DFT results

compound	space group	case	functional	remark	result	experiment
LiNbO3-type LiTaO<sub>3</sub>	-	Pt<sub>Li</sub> defect, 1 out of 8	HSEsol	-	theoretical widest gap near the Fermi level 2.486 eV; theoretical gap between filled and empty levels 2.486 eV; net spin moment of the cell 1 μB; largest spin moment on one atom 0.658 μB	undoped LiTaO3 (R3c): optical gap = 4.64 eV (single crystal, optical absorption)
R-Nb<sub>2</sub>O<sub>5</sub>	-	H<sub>O</sub> defect (next to 2 Nb), 1 out of 30	r²SCAN	-	theoretical widest gap near the Fermi level 2.661 eV; theoretical gap between filled and empty levels 0.000 eV	undoped Nb2O5 (phase not stated): band gap = 3.49 eV (approximate)
rock-salt GaN	Fm-3m	-	LDA	-	theoretical widest gap near the Fermi level 0.302 eV; theoretical gap between filled and empty levels 0.302 eV	GaN (phase not stated): band gap = 3.4 eV (direct, approximate)
Zn<sub>2</sub>SiO<sub>4</sub>-V	-	Ag<sub>Zn</sub> defect (site 2 of 3), 1 out of 8	r2SCAN0	-	theoretical widest gap near the Fermi level 2.917 eV; theoretical gap between filled and empty levels 2.917 eV; net spin moment of the cell 1 μB; largest spin moment on one atom 0.536 μB	undoped Zn2SiO4 (willemite, R-3): band gap = 5.4 eV
Sr<sub>2</sub>SnO<sub>4</sub>	P4<sub>2</sub>/ncm, No. 138	-	DD-r2SCANH	-	theoretical widest gap near the Fermi level 6.029 eV; theoretical gap between filled and empty levels 6.029 eV	Sr2SnO4 (Cmce): optical gap = 4.6 eV (roughly, at an unstated temperature, by optical absorption)
Cd<sub>6</sub>HgS<sub>3</sub>Te<sub>4</sub>	R3m, No. 160	-	HSE06	-	theoretical widest gap near the Fermi level 0.468 eV; theoretical gap between filled and empty levels 0.468 eV	-
stannite-type Cu<sub>2</sub>CdSnSe<sub>4</sub>	-	Si<sub>Sn</sub> defect, with 12.5% silicon	HSE06	doubtful: the k-mesh, or the interpolation on it, may be too coarse	theoretical widest gap near the Fermi level 0.770 eV; theoretical gap between filled and empty levels 0.770 eV	undoped Cu2CdSnSe4 (tetragonal, I-42m): band gap = 0.96 eV
YWB<sub>4</sub>	Pbam, No. 55	-	MS0	-	theoretical widest gap near the Fermi level 0.332 eV; theoretical gap between filled and empty levels 0.332 eV	-
In<sub>3</sub>AlN<sub>4</sub>	Pmm2, No. 25	neutral Li<sub>i</sub> defect, 32-atom supercell	PBEsol	-	theoretical widest gap near the Fermi level 0.255 eV; theoretical gap between filled and empty levels 0.000 eV	-
KMgSbCl<sub>6</sub>	P312, No. 149	Ge<sub>Sb</sub> defect, with 25% germanium	PBEsol	-	theoretical widest gap near the Fermi level 2.289 eV; theoretical gap between filled and empty levels 0.245 eV	-
SnGe4SSe4	Cm	-	LDA	-	theoretical widest gap near the Fermi level 0.229 eV; theoretical gap between filled and empty levels 0.229 eV	-
K<sub>2</sub>Te<sub>5</sub>	C2/m, No. 12	Sb<sub>Te</sub> defect (4-fold site), 1 out of 20	r2SCAN+D4	doubtful: the moment doesn't fit the electron count, so bands are partly filled on this k-mesh	theoretical widest gap near the Fermi level 0.399 eV; theoretical gap between filled and empty levels 0.000 eV	-